DFT results

| Compound | Symmetry | System | Method | Remark | Result | experiment |
|---|---|---|---|---|---|---|
| beta-Ag2Te | P2_1/c | (0 0 1) facet, d_slab = 7.7 Å | GGA-PBE | - | ionization potential 4.41 eV | - |
| PtSnSe4 | P-3m1 | neutral platinum interstitial, calculated in a cell of 24 atoms | PBE+D3(BJ) | - | largest shift of a host atom 0.469 Å | - |
| Cd6Se3TeS2 | Cm | - | GGA-PBEsol | - | volume 27.9 Å³/atom | - |
| GaInTl2Se4 | I-42m | - | r2SCAN meta-GGA | - | energy of mixing from TlInSe2 and TlGaSe2 in the I4/mcm structure 1.047 meV/atom | - |
| Ga2In2STe3 | P3m1 | - | r²SCAN+D3(BJ) | - | lattice constant a 4.084 Å; lattice constant c 17.00 Å | - |
| WMoS2Se2 | P3m1 | Sc substituting for Mo, 1 in 4 | DFT-LDA | doubtful | net spin moment of the cell 0.000 μB; largest spin moment on one atom 0.001 μB | - |
| Al8TaTi3 | Cm | neutral hydrogen interstitial, calculated in a cell of 24 atoms | GGA-PBEsol | - | density of states within about 0.4 eV of the Fermi level 0.434 states/eV per atom | - |
| Al4InN5 | R-3m | - | GGA-PBE | - | calculated widest gap near the Fermi level 2.903 eV; calculated gap between filled and empty levels 2.903 eV | Al0.8In0.2N (alloy, P63mc): band gap = 4.44 eV (film, in the basal plane, 300 K, spectroscopic ellipsometry) |
| ScMgSe2I | I-4m2 | (1 0 0) facet, d_slab = 8.5 Å | rev-vdW-DF2 | doubtful: it includes the strain energy of another functional's geometry | surface energy 0.34 J/m2 | - |
| LiNbO3-type MgSiO3 | - | neutral silicon monovacancy, 40-site supercell, all Δμ = 0 relative to the elemental phases | PBEsol+D3(BJ) | doubtful: it includes the strain energy of another functional's geometry | formation energy 14.36 eV | - |
| Na2ZnGeO4 | C2/m | - | GGA-PBE | - | shortest distance between two atoms 1.907 Å | - |
| L12 Rh3Hf | - | (1 1 1) facet, d_slab = 4.5 Å | SevenNet-0 (machine-learned potential) | - | surface energy 1.75 J/m2 | - |
| NiPtGe2 | Pmn2_1 | (1 0 0) facet, d_slab = 7.2 Å | SevenNet-l3i5 (machine-learned potential) | - | surface energy 1.06 J/m2 | - |
| Ga5Al3As8 | Cm | - | r2SCAN meta-GGA | - | formation energy -0.52 eV/atom | - |
| GaIn3N3As | Pm | cadmium-for-indium substitution (next to 3 N), Cd doping level: 16.7% | GGA-PBEsol | - | density of states within about 0.4 eV of the Fermi level 0.097 states/eV per atom | - |
| PtPd3Ni2Si3 | Amm2 | - | GGA-PBEsol | - | elastic Debye temperature 368.9 K | - |
| TaBiTe4 | Pmn2_1 | (1 0 0) facet, d_slab = 7.7 Å | GGA-PBEsol | - | mean distance to the nearest neighbour 2.707 Å; distance between the film's outermost nuclei 7.731 Å; shortest distance between two atoms 2.587 Å | - |
| SnSi3 | R3m | (11-20) surface, 4.1 Å film, hydrogen-capped | DFT-LDA | - | ionization potential 5.22 eV | - |
| tetragonal PdF2 | - | (0 0 1) facet, d_slab = 8.7 Å | DFT-LDA | - | calculated band gap 0.00 eV | - |
| WTaN2 | P3m1 | (11-20) facet, d_slab = 4.5 Å | MACE-MPA-0 (machine-learned potential) | - | surface energy 1.27 J/m2 | - |
| MnS | R-3m | O substituting for S, 1 in 14 | LAK | - | net spin moment of the cell 0.000 μB; largest spin moment on one atom 4.321 μB | - |
| 3R-WS2 | - | ultrathin sheet, 2L | DFT-LDA | doubtful | ionization potential 5.26 eV | WS2 (R3m): ionisation energy = 5.74 eV (film, 1 layer) |
| CoCuSn2 | P-3m1 | - | GGA-PBEsol | - | formation energy -0.07 eV/atom | - |
| Ge | P4_32_12 | (0 0 1) facet, H-passivated thin film, t = 5.4 Å | GGA-PBE | - | distance between the film's outermost nuclei other than H 3.998 Å; shortest distance between two atoms other than H 2.442 Å | - |
| B4 MgS | - | (10-10) facet, d_slab = 7.0 Å | r2SCAN meta-GGA | - | electron affinity 2.74 eV | - |
| ZrHfSe2Te2 | P3m1 | arsenic-for-selenium substitution (next to 3 Hf), substitution level 1/8 | r2SCAN meta-GGA | doubtful: it includes the strain energy of another functional's geometry | substitution energy 1.75 eV | - |
| GaAlLa2O6 | C2/m | - | GGA-PBEsol | - | formation energy -3.08 eV/atom | - |
| TaNbCo6 | P-6m2 | - | GGA-PBEsol | - | density of states within about 0.4 eV of the Fermi level 1.076 states/eV per atom | - |
| beta-brass (CuZn) | Pm-3m | (110) surface, 10.5 Å film | DFT-LDA | doubtful: it includes the strain energy of another functional's geometry | surface energy 1.93 J/m2 | - |
| TaW3Se8 | Pmm2 | neutral Ta-on-W antisite (site 1 of 3), 24-atom cell, from the pure elements | PBE+D3(BJ) | - | formation energy -0.67 eV | - |
| SnSi4C5 | R3m | neutral Sn-on-Si antisite (site 3 of 4), 30-atom cell, from the pure elements | optB88-vdW | doubtful: it includes the strain energy of another functional's geometry | formation energy 2.75 eV | - |
| L21 InNi2Mn | - | - | r2SCAN meta-GGA | - | magnetic moment 1.24 μB/atom | saturation moment per atom = 1.11 μB (L21, spontaneous magnetisation at 4.2 or 5 K) |